Compound & Symmetry & lab value & Method & Average volume per atom [A^3/atom] \\
\hline
Sr6YAl(BO3)6 & No. 148 & - & r2SCAN & 12.1 \\
TbS2 & P21/c & - & r2SCAN & 20.3 \\
ZnSc2O4 & No. 227 & - & r2SCAN & 11.9 \\
Ba2Ag2AsP & P-6m2 & - & r²SCAN+rVV10 & 26.5 \\
Ca3In2P4 & Pnnm & - & r2SCAN & 24.0 \\
Ba2TmNbO6 & No. 225 & - & r2SCAN & 14.8 \\
Ca2Mg(CO3)3 & No. 159 & - & r2SCAN & 11.2 \\
K2Cu(CO3)2 & No. 43 & volume 14.11 Å³/atom (diffraction) & r2SCAN & 14.0 \\
YbHg & Pm-3m & volume 26.05 Å³/atom (diffraction) & r2SCAN & 25.3 \\
CdAlSbTe & R3m & - & r²SCAN+rVV10 & 31.6 \\
Ag2FeF5 & No. 71 & - & r²SCAN+U & 13.8 \\
AgSiP & No. 160 & - & r2SCAN & 20.7 \\
thiospinel ZnCo2S4 & - & - & r2SCAN & 15.7 \\
antiperovskite Sr3SnO & No. 221 & - & r²SCAN+rVV10 & 26.9 \\
CaPd(BO3)2 & R-3 & - & r2SCAN & 10.6 \\
NdZnAsO & No. 129 & - & r2SCAN & 18.4 \\
RbLuS2 & R-3m & volume 26.25 Å³/atom (293 K, diffraction) & r²SCAN+rVV10 & 25.7 \\
CaMoN3 & C2/m & - & r2SCAN & 14.0 \\
Cu6ScO8 & No. 225 & - & r2SCAN & 12.5 \\
SbSe2 & No. 12 & - & r²SCAN+rVV10 & 27.4 \\
RbPrS2 & No. 166 & volume 29.44 Å³/atom (293 K, diffraction) & r²SCAN+rVV10 & 29.6 \\
CuAlGeSe4 & No. 82 & - & r2SCAN & 23.4 \\
CaSn2O5 & No. 2 & - & r2SCAN & 13.1 \\
Ag3(SeO4)F & P-43m & - & r2SCAN & 14.8 \\
Zr3O & No. 167 & volume 17.83 Å³/atom (diffraction) & r2SCAN & 18.0 \\
LaF3 & P-3c1 & volume 13.69 Å³/atom (diffraction) & r2SCAN & 13.7 \\
ordered Mg0.75Cd0.25Se & No. 215 & - & r²SCAN+rVV10 & 26.6 \\
Zn2SiO4-IV & - & Zn2SiO4 (R-3): volume 12.52 Å³/atom (diffraction) & r2SCAN & 11.5 \\
LaCu3Co4O12 & Im-3 & - & r²SCAN+U & 9.2 \\
Sb2OSeS & No. 12 & - & r²SCAN+rVV10 & 22.9 \\
Nb5S4 & No. 87 & - & r2SCAN & 17.3 \\
LiBiO2 & Ibam & volume 14.51 Å³/atom (diffraction) & r²SCAN+rVV10 & 14.0 \\